DFT results

Ga2SrTe2Se2 [Cccm], (011)-oriented surface by the study of adsorption in HSE06+D4 (starting from r²SCAN+rVV10's structures) → HSE06-D4 E_ad of O 1.29 eV, HSE06-D4 E_ad of S -0.21 eV, difference in adsorption energies ΔE_ads(O) − ΔE_ads(S) from D4-corrected HSE06 1.506 eV
MgPa2O6 [Immm] by HSE06 → calculated energy gap 4.41 eV
intermetallic Cu8Sn [I4/mmm] by PBEsol → enthalpy of formation 0.02 eV per atom
magnesium zinc oxide MgZnO2 [I4_1/amd] by r2SCAN → net magnetic moment μ 0.00 μB per atom
TiGeSi [C2/c] by LDA → enthalpy of formation -0.57 eV per atom
Mo5Y36SeO72 [P-1] by r2SCAN → crystal density 5.33 g/cm^3, E_hull (compound itself excluded from the hull) 1 meV/atom, cohesive energy 6.87 eV per atom
tungsten molybdenum selenide WMo3Se8 [P-6m2], substitutional Bi on the Se site by the study of a defect (r²SCAN+rVV10, against HSE06's band edges) → defect formation energy for a midgap Fermi level, minimized over the allowed atomic chemical potentials 1.05 eV
Ba4SbAsO [I4mm], (103)-oriented surface by r²SCAN+rVV10 (remark: may be polar) → surface formation energy 0.75 J m⁻²
La2NiO4 [Cmce], interstitial Cu by r²SCAN+U → effective volume of one added copper atom 20.5 Å^3, Δμ_tot of the cell upon incorporation of a single Cu atom 1 Bohr magnetons
olivine Mg2GeO4, substitutional Sb on the Mg site by a hydrogen-like model (on r²SCAN's band mass) (remark: a hydrogen-like estimate) → E_C − E_D (HSE06) 0.10 eV
SnPt7Sr8Te8O48 [P312] by r²SCANh → net magnetic moment μ 0.00 μB per atom
orthorhombic CrGdO3 by r2SCAN (remark: the magnetic order is undecided) → largest atomic magnetic moment 6.85 Bohr magnetons, saturation magnetization 0.00 T, magnetic energy difference ΔE = E_other − E_FM (lowest-energy other order) -31 meV per magnetic atom
magnesium cadmium zinc sulfide Mg2CdZnS4 [I-42m] by r²SCAN+rVV10 → net magnetic moment μ 0.00 μB per atom
Cd2TeS [R3m] by r²SCAN+rVV10 → enthalpy of formation -0.60 eV per atom
YAlO3 [Pnma] by HSE06 with spin-orbit coupling where it matters, over all directions → electron band mass 1.92 mₑ
yttrium indium nitride YIn3N4 [Cm] by DD-RSH-CAM with spin-orbit coupling → calculated energy gap 1.40 eV
PtC8S4F12 [P2_1/c] by r²SCAN+rVV10 → B_0 13 GPa
Y8Si11 [P-6m2] by r2SCAN → B_0 73 GPa
Nb2Te2Se [P2_1/m], (10-1)-oriented surface by r²SCAN+rVV10 → work function 4.75 eV
V4Ge2C [Pmma] by r2SCAN → net magnetic moment μ 0.00 μB per atom
Ge2SiAs3 [C2/m] by optB86b-vdW → atomic volume 23.3 Å³/atom
AgCuS [Cmcm] by r2SCAN → atomic volume 18.3 Å³/atom [experimental value: volume 18.00 Å³/atom (diffraction)]
intermetallic Ca3Ag2Al7 [R-3m] by r2SCAN → B_0 69 GPa
(H3O)UVO6 [P21/c] by HSE06 → calculated energy gap 3.92 eV
SrAs2P [C2/m] by r2SCAN → B_0 46 GPa
Na2GeSe3 [P21/c] by r2SCAN → atomic volume 26.8 Å³/atom
strontium lead oxide SrPbO2 [Pmmn] by r²SCAN+rVV10 → net magnetic moment μ 0.00 μB per atom
VTi4SiSb2 [I4/mcm] by r2SCAN → crystal density 6.31 g/cm^3, E_hull (compound itself excluded from the hull) -8 meV/atom, cohesive energy 4.80 eV per atom, electronic density of states at the Fermi level N(E_F) 0.80 per eV per atom
silver zinc indium sulfide AgZn3InS5 [P1] by HSE06 → calculated energy gap 2.40 eV
cesium yttrium zinc telluride CsYZnTe3 [Cmcm] by r2SCAN → crystal density 5.02 g/cm^3, E_hull (compound itself excluded from the hull) -21 meV/atom, cohesive energy 3.50 eV per atom [experimental value: density 5.229 g/cm³ (orthorhombic, 153 K, calculated from X-ray cell)]
In3AsSe3 [Cm] by HSE06 → calculated minimum vertical gap between the valence and conduction bands 0.93 eV, calculated band gap including spin-orbit coupling 0.90 eV
NbPr3O4I6 [P6_3/m] by r²SCAN+rVV10 → crystal density 5.75 g/cm^3, E_hull (compound itself excluded from the hull) 45 meV/atom